Calculations on ceria (CeO$_2$) [Fm-3m] with MACE-MPA-0 (machine-learned potential) yield a cell volume per atom of 13.6 A^3/atom. Experiment gives it a volume of 13.20 Å³/atom (diffraction).
Calculations on Al4 Co5 Ti1 [P4/mmm] with r²SCAN (remark: doubtful) yield a cell volume per atom of 11.7 A^3/atom.
With HSE06, we obtain for Cu1 Ge3 Pd2 Sr2 [Pm] a cell volume per atom of 21.2 A^3/atom.
With SevenNet-0 (machine-learned potential), we obtain for La2BiSbO8 [I-4] a cell volume per atom of 15.1 A^3/atom.